- Co₄Rh₇RuMo₄ (Fmm2): PET-OMat-S (machine-learned potential) formation energy -0.10 eV per atom
- Ni₃Fe₄(11-20) (R3m), 4.9 Å slab: PET-OMat-S (machine-learned potential) surface energy 2.36 J/m²
- beta-TeO₃, P(Te), sublattice concentration 1/8: mBJ theoretical widest gap near the Fermi level 1.704 eV, theoretical gap between filled and empty levels 0.000 eV; vs experiment: undoped TeO3 (VF3-type rhombohedral (phase I, beta-TeO3), R-3c): band gap 3.25 eV (powder)
- clinopyroxene MgGeO3 (C2/c), Mo substituting for Mg (site 2 of 2), 25% Mo: WC (remark: doubtful: the moment doesn't fit the electron count, so bands are partly filled on this k-mesh) theoretical widest gap near the Fermi level 2.014 eV, theoretical gap between filled and empty levels 0.000 eV; vs experiment: undoped MgGeO3 (Pbca): optical gap 5.68 eV (polycrystal, 295 K, diffuse reflectance)
- Mg₇Sb (Fm-3m), Cd(Mg) (next to 12 Mg), sublattice concentration 1/28: MS2 density of states within about 0.4 eV of the Fermi level 0.368 states/eV per atom
- AgAu(001) (Pmma), 10.0 Å slab: PBEsol density of states within about 0.2 eV of the Fermi level 0.288 states/eV per atom
- Ti₃HfAs₂P₂(11-20) (P3m1), 5.3 Å slab: optB88-vdW density of states within about 0.2 eV of the Fermi level 0.546 states/eV per atom
- ScOBr (Pmmn), two-dimensional (2D) nanosheet, 3L: r2SCAN+D3(BJ) cleavage energy 0.24 J/m²
- Ga₇As₄Sb₃ (P1), Sn(Sb) (site 1 of 3), sublattice concentration 1/6: optPBE-vdW (remark: doubtful: it includes the strain energy of another functional's geometry) substitution energy 0.60 eV
- Ag₂RhSr₄(110) (C2/m), 13.2 Å slab: HSE12 (remark: doubtful: it includes the strain energy of another functional's geometry) surface energy 0.57 J/m²
- Ga₂Al₃N₃As₂ (C2): PBEsol (remark: doubtful) hole mass (harmonic mean over directions) 2.378 m_e
- In₇P₂Sb₅ (Cm): vdW-DF-cx theoretical gap between filled and empty levels 0.000 eV
- PbGe₂Si₅ (Fmm2): mBJ hole mass (harmonic mean over directions) 0.187 m_e, median energy of the optical transitions 3.802 eV
- Heusler GaCo₂Hf, V(Ga)[0], pure-element reservoirs, 32-atom supercell: PBEsol formation energy 3.68 eV
- IrFe₂(100) (C2/m), 8.3 Å slab: PBEsol work function 4.65 eV
- CuRa₂PoO₆ (Fm-3m): HSE06 density of states within about 0.4 eV of the Fermi level 0.213 states/eV per atom
- Co₂RhFe₃ (P4/mmm): PBEsol bulk modulus 221 GPa
- ordered Hf₀.₂₅Ti₀.₇₅O₂ (Immm), N(O) (site 2 of 3), sublattice concentration 1/32: r²SCAN substitution energy 5.09 eV
- AgLa₃Mg₂(110) (P4/mmm), 11.0 Å slab: PBEsol surface energy 0.90 J/m²
- Zr3NbC2N2 (R-3m): HSE12 theoretical band gap 0.00 eV
- AlGa₆As₆Sb (R3m), As(Ga)[0] (site 3 of 6), pure-element reservoirs, 42-atom supercell: r²SCAN (remark: doubtful: it includes the strain energy of another functional's geometry) formation energy 2.35 eV
- Ga₂InScN₄(010) (C2/m), 7.8 Å slab: HSE03 theoretical smallest direct gap 0.312 eV
- Co₂₁Mn₂B₆ (Fm-3m): PBEsol+DMFT largest lasting moment of a d shell in the paramagnet 3.407 μB, largest instantaneous moment of a d shell 3.618 μB
- In₄CuAg₂ (C2/m): MACE-MPA-0 (machine-learned potential) volume 22.0 Å³ per atom